LuFe2 [P63/mmc] was studied in DFT (r2SCAN), where its magnetization equals 0.94 T and its spin polarisation at the Fermi level equals -63 %. In the lab, LuFe2 (Fd-3m) shows a saturation moment per atom of 0.99 μB (4.2 K, saturation magnetization).